1. Cu3NF3 [Pm-3m, cubic]: DFT-PBEsol average volume per atom 10 A^3/atom
2. Mn3SnC [P-4m2]: LAK density of electronic states g(E) within roughly 0.4 eV on either side of the Fermi level 0.459 states/eV per atom, largest local magnetic moment (spin contribution) 3.220 μB; vs measured: Mn3SnC (cubic antiperovskite, Pm-3m): ordered moment = 2.4 μB (powder, for Mn, neutron diffraction)
3. spinel CdLu2Se4, +1.5% (110) biaxial strain: DFT-PBEsol average volume per atom 27 A^3/atom
4. MoHfCN [Pm, monoclinic], +0.5% (001) biaxial strain: DFT-PBEsol longest Hf–neighbour distance in the first coordination sphere 2.282 Å, (001) out-of-plane strain -0.416 %
5. TaWMo [Fmm2], +3% biaxial strain in the (001) plane: DFT (LDA) density of electronic states g(E) within roughly 0.2 eV on either side of the Fermi level 0.478 states/eV per atom, ⟨vF⟩ 7.851 10⁵ m/s, elastic strain energy 36.31 meV/atom, mean in-plane stress (negative in compression) 11.50 GPa
6. CuPtCo [P3m1, trigonal], +1.6% (0001) biaxial strain: LAK total magnetic moment per atom 0.8 μ_B/atom
7. TaNbN [Cm], +1.6% uniaxial strain along [100], other dimensions held: DFT (r2SCAN) calculated energy gap 0.0 eV
8. ideal β-cristobalite germanium dioxide [Fd-3m, cubic]: WC calculated energy gap 2.1 eV; vs measured: GeO2 (rutile, P42/mnm): band gap = 4.68 eV (10 K, optical absorption)
9. InSc6N7 [R-3m, rhombohedral], +3% (0001) biaxial strain: PET-MAD-S 1.6 (machine-learned potential) elastic strain energy 28.12 meV/atom, mean in-plane stress (negative in compression) 12.42 GPa
10. ordered Na0.6Li0.4F [R-3m, rhombohedral]: revPBE+D3(BJ) calculated lowest direct bandgap 7.095 eV
11. ordered Zn0.5Cd0.5O [P4/mmm, tetragonal]: DFT (r2SCAN) (remark: without LO-TO splitting) maximum zone-center phonon frequency (no LO-TO splitting) 491 cm⁻¹
12. PbMgO2 [P4mm, tetragonal]: vdW-DF-C09 average volume per atom 17 A^3/atom